We ran LAK on Si at the As position (site 1 of 2) in titanium arsenide (TiAs) [P63/mmc, No. 194] (substitution level 1/16) (remark: doubtful: the cell isn't fully relaxed) and found that its density of states within about 0.4 eV of the Fermi level is 0.517 states/eV per atom. When the (100) surface of AlGa2P3 [Cmc21] (5.8 Å film) is calculated with PBE0@PBE, the calculated band gap is 2.6 eV. We ran PBE on the (11-20) surface of Bi3Se2S [P-3m1, No. 164] (6.8 Å thick film) (remark: doubtful: it includes the strain energy of another functional's geometry) and found that its surface energy is 0.3 J/m². In the lab, MoSe1.5Te0.5 (alloy, P63/mmc) shows an optical gap of 1.42 eV (1 layer, photoluminescence peak). When neutral interstitial F in ordered MoSe1.5Te0.5 [P3m1, No. 156] (24-atom supercell) is calculated with rev-vdW-DF2 (remark: doubtful: the moment doesn't fit the electron count, so bands are partly filled on this k-mesh), the calculated widest gap near the Fermi level is 0.320 eV and the calculated gap between filled and empty levels is 0.000 eV.